r2SCAN meta-GGA predicts that Hf5ScAu8 in Amm2 has an atomic volume of 19 Å^3/atom. rVV10 gives SrBaSI2 in P1 an atomic volume of 40 Å^3/atom. DFT (PBEsol) predicts that In3Ag8 in C2/m has an atomic volume of 18 Å^3/atom. r2SCAN meta-GGA gives BaCaSn in Pnma an atomic volume of 38 Å^3/atom. r2SCAN+rVV10 gives IrCdRbCl6 in P312 an atomic volume of 29 Å^3/atom. r2SCAN meta-GGA gives FeCr3Ta2 in R-3m (remark: doubtful) an atomic volume of 14 Å^3/atom. DFT (PBEsol) gives In4Ni3 in C2/m an atomic volume of 18 Å^3/atom. DFT (PBEsol) gives Pd4Te in P-421c an atomic volume of 17 Å^3/atom. HSE06 hybrid DFT predicts that ZnSb2 in P21/c has an atomic volume of 31 Å^3/atom. PET-OMat-S (machine-learned potential) predicts that YSrSe2F in P4/nmm has an atomic volume of 25 Å^3/atom. DFT-LDA gives ZnHgO2 in R-3m an atomic volume of 13 Å^3/atom. r2SCAN meta-GGA gives Ni2Mo2NbTi7 in I4mm an atomic volume of 15 Å^3/atom. r2SCAN meta-GGA predicts that AlPt5Mg4 in P4/mmm has an atomic volume of 15 Å^3/atom. MACE-MPA-0 (machine-learned potential) predicts that Ni2MnPt6Fe3 in C2/m (remark: not the ground state) has an atomic volume of 14 Å^3/atom. PET-OMat-S+D3(BJ) (machine-learned potential) gives Bi2NiRbCs in Cmcm an atomic volume of 36 Å^3/atom. LAK predicts that inverse perovskite InLa3N has an atomic volume of 29 Å^3/atom. Experimentally, InLa3N (Pm-3m) has a volume of 26.96 Å³/atom (diffraction). SevenNet-l3i5 (machine-learned potential) gives GaCrNbC in P63mc an atomic volume of 13 Å^3/atom. GAM gives Al4SrBaO8 in P1 an atomic volume of 15 Å^3/atom. HSE06 hybrid DFT predicts that Pd4Ni3La2 in Fmmm has an atomic volume of 17 Å^3/atom. DFT (PBEsol) gives columbium in Fd-3m an atomic volume of 18 Å^3/atom. Experimentally, Nb (Im-3m) has a volume of 18.07 Å³/atom (diffraction). rVV10 gives Bi2SrO4 in R-3m an atomic volume of 20 Å^3/atom. r2SCAN meta-GGA predicts that Al2Ga3P3Sb2 in Imm2 has an atomic volume of 23 Å^3/atom. MACE-MPA-0 (machine-learned potential) gives Mo3Zr2Si4 in P21/c an atomic volume of 16 Å^3/atom. PET-MAD-S 1.6 (machine-learned potential) predicts that YSc2CuAl3Ge2 in Amm2 has an atomic volume of 18 Å^3/atom.